| Crystal | Space group | Case | lab value | Method | Computed VBM–CBM gap [eV] |
|---|---|---|---|---|---|
| CdMgO4Zn2 | Amm2 | - | - | DFT (PBEsol) | 0.7 |
| CuLaSb2(100) slab | P4/nmm | 4.4 Å thick film | bulk CuLaSb2 (P4/nmm): band gap 0 eV (a metal, no gap) | r2SCAN meta-GGA | 0.0 |
| N4Si3 | - | (0001) slab, ≈7 Å thick, N → Sb substitution at the outermost N sites | - | r2SCAN+rVV10 | 1.7 |
| Al2PSb(11-20) slab | R3m | 12.4 Å thick film | - | DFT (PBEsol) | 0.6 |
| CdMg3(111) slab | Pm-3m | 12.5 Å thick film | - | r2SCAN meta-GGA | 0.0 |
| O4SiSn | C2 | - | - | mBJ | 4.6 |
| Ge2MgO6Zn | C2/c | - | - | PBE+D3 | 2.3 |
| AlGa3N4 | P3m1 | - | Al0.25Ga0.75N (alloy): optical gap 4.2 eV (film, nanostructure, 10 K, approximate absorption edge, waveguide layer in GaN quantum dot heterostructure, photoluminescence excitation) | DFT (PBE) | 2.4 |
| rock salt GaN | - | - | GaN (wurtzite, P63mc): band gap 3.45 eV (298 K) | HSE06 hybrid DFT | 1.6 |
| rutile F2Zn(110) slab | - | 10.2 Å thick film | bulk F2Zn (P42/mnm): band gap 7.0 eV | DFT (PBEsol) | 3.1 |
| Ge2O8SiSn | Pm | - | - | HSE06@PBE | 3.2 |
| zinc-blende SiGe | F-43m | (110) surface, 21.8 Å film, hydrogen-capped | Si0.5Ge0.5 (alloy, amorphous): optical gap 1.43 eV (film, hydrogenated a-Si,Ge:H, about 50 at.% Ge, magnetron sputtered, Tauc plot) | WC | 0.8 |
| AgInTe2(11-20) slab | R3m | 4.7 Å thick film | bulk AgInTe2 (I-42d): band gap 0.93 eV | DFT (PBE) | 1.5 |
| GeO8Si3 | Cmmm | - | - | DFT (PBE) | 3.6 |
| MgGe5O6 | - | sheet | - | DFT (PBEsol) | 2.1 |
| AlAs2In4Sb3 | R3m | - | - | DFT (PBE) | 0.0 |
| CuPt-ordered In2PAs | R3m | - | - | HSE06@PBE | 0.7 |
| rutile GeO2(001) slab | - | 5.8 Å thick film | bulk GeO2 (rutile, P42/mnm): band gap 4.68 eV (10 K, optical absorption) | PBE0@PBE | 4.9 |
| CoNiW2(110) slab | Pmmm | 8.6 Å thick film | - | AM05 | 0.0 |
| Br2Cl6HfZr | P1 | - | - | r2SCAN meta-GGA | 3.6 |
| HgSbTe2 | P-6m2 | (11-20) surface, 7.7 Å film | - | DFT (PBE) | 0.0 |
| Al3CoRhRu(010) slab | Amm2 | 4.1 Å thick film | - | DFT-LDA | 0.0 |
| 4H-CSi(10-10) slab | P63mc | H-capped slab of thickness 5.4 Å | bulk CSi (4H, P63mc): band gap 3.26 eV (indirect) | WC | 3.1 |
| hcp Sr(10-10) slab | P63/mmc | 14.5 Å thick film | bulk Sr (fcc, Fm-3m): band gap 0 eV (a metal, no gap) | LDA (VWN) | 0.0 |